| compound | space group | system | functional | remark | volume [Å³ per atom] | lab value |
|---|---|---|---|---|---|---|
| Ruddlesden-Popper Ba2ZrO4 | - | -1.5% biaxial strain parallel to (001) | SevenNet-l3i5+D3(BJ) (machine-learned potential) | - | 16.9 | unstrained Ba2ZrO4 (I4/mmm): volume 17.16 Å³/atom (diffraction) |
| NbNiCu2 | P4mm | - | HISS | - | 13.0 | - |
| chalcopyrite CuAlSe2 | I-42d | +1% biaxial strain parallel to (100) | PBEsol | - | 21.4 | unstrained CuAlSe2 (I-42d): volume 21.54 Å³/atom (diffraction) |
| Hf2GaN | R-3m | - | HSE06 | - | 15.4 | - |
| TaPt | P4/mmm | - | r2SCAN | - | 16.2 | - |
| Mg2PdO4 | Cmmm | - | HSE06 | - | 10.8 | - |
| hexagonal CdSe | - | -2% biaxial strain parallel to (10-10) | LDA | - | 27.1 | unstrained CdSe (P63mc): volume 28.05 Å³/atom (diffraction) |
| BiSb3P4S4 | P1 | - | rVV10 | - | 27.2 | - |
| ZnHfN2 | R-3m | - | AM05 | - | 13.5 | - |
| Zr3Te | Pm-3n | - | PBEsol | - | 21.2 | - |
| Ta2NbRu | P4/mmm | -0.75% biaxial strain parallel to (100) | OFR2 | - | 16.3 | - |
| GaAg3 | P-6m2 | - | PBEsol | - | 16.5 | - |
| Mg2CuAgAl2 | C2/m | - | r2SCAN | - | 16.8 | - |
| ordered Ni5Sn0.5Si0.5 | C2/m | - | PBEsol | - | 11.1 | - |
| TlCdRhCl6 | P312 | -0.5% biaxial strain in the (10-10) plane | HSE06 | - | 29.1 | - |
| TiVMo2O6 | R3 | +2.4% biaxial strain in the (0001) plane | PBEsol | doubtful: it relaxed to a cell whose proportions differ from the given one's by over 8% | 10.4 | - |